Calculated properties

1. tetragonal Mn2Sr2OSe2F2 (space group I4/mmm): r2SCAN meta-GGA average volume per atom 18.0 Å3/atom
2. rhombohedral rhenium (space group R-3c): r2SCAN meta-GGA average volume per atom 15.1 Å3/atom; vs experiment: Re (P63/mmc): volume = 14.71 Å³/atom (diffraction)
3. trigonal Ni3Nb2P4 (space group P-3m1): r²SCAN+rVV10 average volume per atom 14.2 Å3/atom
4. rhombohedral In5Cs9Si7O26 (space group R3): r²SCANh average volume per atom 17.3 Å3/atom
5. BaMgSn2Se6 (space group C2/m): r2SCAN meta-GGA average volume per atom 28.8 Å3/atom
6. orthorhombic HfBa2OS3 (space group Cmcm): r2SCAN meta-GGA average volume per atom 24.5 Å3/atom
7. rhombohedral MoKO2 (space group R-3m): HSE06 hybrid DFT average volume per atom 13.4 Å3/atom
8. rhombohedral Fe(OH)3·H2O (space group R3): r²SCAN+U+rVV10 average volume per atom 7.9 Å3/atom
9. monoclinic Sn2Ga2O5 (space group P2_1/c): r²SCAN+rVV10 average volume per atom 13.3 Å3/atom
10. hexagonal CrFeBa2O5 (space group P6_3/mmc): r²SCAN+U average volume per atom 15.4 Å3/atom
11. Ti2RuO6 (space group P-31m): r2SCAN meta-GGA average volume per atom 10.2 Å3/atom
12. tetragonal WBaS4 (space group I4_1/a): r²SCAN+rVV10 average volume per atom 28.2 Å3/atom
13. Hf2TiN4 (space group P2/c): r2SCAN meta-GGA average volume per atom 12.4 Å3/atom
14. CoPt4Al3 (space group I4/mmm): r2SCAN meta-GGA average volume per atom 14.0 Å3/atom
15. tetragonal ZrFeO4 (space group P4/mmm): r²SCAN+U average volume per atom 10.4 Å3/atom
16. Zr2Zn2Sn (space group I41/amd): r2SCAN meta-GGA average volume per atom 19.3 Å3/atom
17. tetragonal VZrTbO6 (space group P4/nmm): r2SCAN meta-GGA average volume per atom 12.9 Å3/atom
18. Y4O5 (space group Iba2), no spin: r2SCAN meta-GGA average volume per atom 16.8 Å3/atom
19. monoclinic NbBi2O5 (space group P2): r²SCAN+rVV10 average volume per atom 15.2 Å3/atom
20. HfAl3Si (space group Cm): r2SCAN meta-GGA average volume per atom 16.6 Å3/atom
21. hexagonal PtPrSi (space group P6_3/mmc): r2SCAN meta-GGA average volume per atom 21.8 Å3/atom
22. trigonal Pd3Te4 (space group P-3m1): r²SCAN+rVV10 average volume per atom 22.6 Å3/atom
23. tetragonal aluminum phosphate (space group I4_1/a), no spin: r2SCAN meta-GGA average volume per atom 11.1 Å3/atom; vs experiment: AlPO4 (P3221): volume = 12.88 Å³/atom (298 K, diffraction)
24. BaSrRuNbO6 (space group Fddd): r2SCAN meta-GGA average volume per atom 13.1 Å3/atom